First-principles data

| Compound | Symmetry | System | Theory | Remark | Result | measured |
|---|---|---|---|---|---|---|
| (001)-oriented Y2HfO5 surface | No. 63 | slab thickness = 16.3 Å | PBEsol | doubtful: it includes the strain energy of another functional's geometry | γ_surf 1.37 J/m2 | - |
| Ga2NP | No. 156 | Te(P) center, 1-in-9 replacement | PET-OMAD-S (machine-learned potential) | - | substitution energy 1.24 eV | - |
| CdMnS2 | R3m | (11-20) surface, 4.1 Å film | PBEsol | not the ground state | total magnetic moment per atom 1.25 μB/atom | - |
| (100)-oriented θ-aluminum(III) oxide surface | No. 12 | slab thickness = 5.8 Å | PBEsol | - | ionization energy 7.00 eV | - |
| CaPd2Ge2 | No. 139 | - | r2SCAN | - | lattice parameter along the a axis 4.297 Å; length of lattice vector c 10.17 Å | a = 4.322, c = 9.967 Å (ThCr2Si2-type tetragonal, 300 K, powder XRD) |
| ε-gallium monoselenide | - | - | HSE06@PBE | - | calculated largest energy gap near the Fermi level 1.497 eV; calculated energy gap between occupied and unoccupied states 1.497 eV | band gap = 2.03 eV (300 K, quoted from Bube 1960) |
| PdPtSTe | No. 25 | Sb(Te) center, x_Sb = 25% | LDA | - | density of states within about 0.4 eV of the Fermi energy 0.391 states/eV per atom | - |
| delafossite LaCuO2 | - | Zn(Cu) center, x_Zn = 12.5% | PBE | - | lattice parameter along the a axis 3.870 Å; length of lattice vector c 17.10 Å; average distance from the dopant site to its 2 nearest neighbors 1.874 Å; change in average atomic volume 0.595 % | - |
| (010)-oriented Mg3NiC4 surface | No. 71 | slab thickness = 4.3 Å | r2SCAN | - | ionization energy 4.00 eV | - |
| Na2HCl | R-3m | - | PBE | doubtful: it includes the strain energy of another functional's geometry | heat of formation -0.97 eV atom⁻¹ | - |
| VNbS4 | P-6m2 | W substituting for Nb, 1 in 4 | MACE-MPA-0 (machine-learned potential) | doubtful: it includes the strain energy of another functional's geometry | substitution energy 0.48 eV | - |
| Bi4Sb2Te9 | - | sheet | PBEsol | - | electron affinity χ 4.42 eV | - |
| IrNiGe2 | No. 31 | - | PET-OMat-S (machine-learned potential) | - | isotropic shear modulus μ (Hill approximation) 63.27 GPa; polycrystalline Young's modulus (Hill) 165.8 GPa; νH 0.310; aggregate compressional wave velocity VP 4.584 km s⁻¹; transverse elastic wave velocity in the polycrystal 2.405 km s⁻¹; Debye temperature from elastic wave velocities 324.5 K | - |
| ordered MgS0.25Se0.75 | No. 187 | - | PET-OMat-S (machine-learned potential) | - | heat of formation -1.25 eV atom⁻¹ | - |
| Tl2BiSbSe4 | No. 12 | - | PET-OMat-S (machine-learned potential) | without LO-TO splitting | maximum zone-center phonon frequency (no LO-TO splitting) 146 cm-1 | - |
| NbC (columbium carbide) | No. 139 | S(C) center, 12.5% S doping, +1.6% biaxial strain in the (001) plane | PBEsol | - | density of states within about 0.4 eV of the Fermi energy 0.310 states/eV per atom | - |
| TiSe (titanium(II) selenide) | No. 62 | Sn(Ti) center, x_Sn = 25% | LDA | - | density of states within about 0.4 eV of the Fermi energy 0.681 states/eV per atom | - |
| (110)-oriented VAu4 surface | No. 87 | slab thickness = 4.5 Å | PBEsol | - | E_vac − EF 5.02 eV | - |
| Zn2Sn2AsP3 | No. 5 | - | r2SCAN | - | mean nearest-neighbour (NN) distance of arsenic for a coordination number of 4 2.533 Å; mean nearest-neighbour (NN) distance of phosphorus for a coordination number of 4 2.455 Å | - |
| hexagonal gallium mononitride | - | P(N) center, 1-in-18 replacement | PBE | - | lattice parameter along the a axis 3.255 Å; length of lattice vector c 5.312 Å; average distance from the dopant site to its 4 nearest neighbors 2.228 Å; change in average atomic volume 3.489 % | - |
| ZrSiN2F2 | No. 43 | - | SevenNet-l3i5 (machine-learned potential) | without LO-TO splitting | maximum zone-center phonon frequency (no LO-TO splitting) 1026 cm-1 | - |
| HfSiO4 (hafnium(IV) silicate) | No. 65 | (010) slab, slab thickness = 6.5 Å | PBEsol | - | electron affinity χ 5.31 eV | - |
| (11-20)-oriented V2CSi surface | No. 166 | slab thickness = 8.6 Å | PBE | doubtful: it includes the strain energy of another functional's geometry | γ_surf 2.30 J/m2 | - |
| (100)-oriented RbKS3 surface | No. 36 | slab thickness = 14.7 Å | PET-OMAD-S (machine-learned potential) | - | γ_surf 0.25 J/m2 | - |